Computed values

Calculations on the intermetallic FePt4(10-11) surface [R-3m] (t_film = 9.4 Å) with GGA-PBEsol yield an E_vac − EF of 5.4 eV. Experimentally, undoped MoO3 (orthorhombic alpha-MoO3, Pnma) has a band gap of 3.2 eV. Calculations on Se substituting for Mo in MoO3-II [P21/m] (12.5% Se) with DD-r²SCANH yield a calculated largest gap near EF of 3.660 eV and a calculated HOMO-LUMO energy gap ΔEHL of 3.660 eV.